In experiments on AlSb (F-43m), the highest zone-centre phonon is 319 cm⁻¹ (infrared reststrahlen reflectivity). We ran DFT (LDA) on aluminum antimonide (AlSb) [No. 136] (remark: without LO-TO splitting) and found that its top zone-centre optical mode is 334 cm⁻¹.
We ran DFT-PBEsol on Ga₃AlN₃As [No. 6] and found that its DOS near E_F (about ±0.2 eV) is 0.062 states/eV per atom.
We ran hybrid DFT (HSE06) on WTaSi2 [P-6m2] and found that its DOS near E_F (about ±0.2 eV) is 0.421 states/eV per atom and its average Fermi velocity is 5.531 10⁵ m/s.
When Ti2BC [Amm2] is calculated with RPA@r2SCAN (remark: doubtful: the cell and its end members may not have kept one structure), the formation energy referenced to the Cmcm phases of TiB and TiC is 148.2 meV atom⁻¹.